{"formula": "(11-20) ordered Mg0.5Zn0.5O surface", "sg": "P-6m2", "case": "5.2 Å slab", "xc": "PBEsol", "computed band-gap energy [eV]": 1.34, "experiment": "Mg0.5Zn0.5O (alloy): band gap = 4.5 eV (film, metastable solid solution)"}
{"formula": "wurtzite GaSb", "sg": "P63mc", "case": "(11-20) surface, 10.8 Å film", "xc": "HSE06@PBE", "computed band-gap energy [eV]": 1.30, "experiment": "GaSb (P63mc): band gap = 0.84 eV (nanostructure, monochromated valence EELS onset)"}